Crystal; Symmetry; System; Method; Remark; Result; measured
MgY3Ir2RhZn2; Amm2, #38; point defect Zn_{Rh}×, 36-atom host supercell; r2SCAN+SOC; -; average DOS within approximately ±0.4 eV of the Fermi level 0.519 states/eV per atom; -
Hf4C3S; R-3m, #166; point defect H_{i}×, pure-element reservoirs, 32-atom supercell; DFT (PBEsol); -; defect formation enthalpy ΔHf 1.2 eV; -
SnS; I4/m; (100) surface, 5.5 Å film; r2SCAN+rVV10; -; EA 3.8 eV; SnS (orthorhombic (GeS-type, Pnma)): electron affinity = 3.78 eV ((100) face, photoemission plus optical absorption)
Ti6Ta2Mo; P-3, #147; (11-20) slab, t_film = 11.8 Å; DFT (PBEsol); -; average DOS within approximately ±0.2 eV of the Fermi level 1.331 states/eV per atom; -
strontium zinc oxide; Pnma, #62; (010) slab, t_film = 6.6 Å; rigid-ion Morse (force field); -; surface formation energy 1.2 J/m^2; -
CoPt3Ni4; P4/mmm, #123; point defect Mn_{Pt} (site 2 of 2), 16.7% Mn doping; WC; -; "average DOS within approximately ±0.4 eV of the Fermi level 1.300 states/eV per atom; electron spin polarization in an energy window around EF -42.05 %; net spin magnetic moment per cell 13.65 μ_B; max. atomic spin moment ms 3.620 μ_B"; -
PdAu2Al6; Immm, #71; (001) slab, t_film = 12.6 Å; DFT (PBEsol); -; surface formation energy 1.3 J/m^2; -
AgMnSe2; R3m; (11-20) surface, 3.7 Å film; DFT-LDA; not the ground state; net magnetization 0.9 μB/atom; -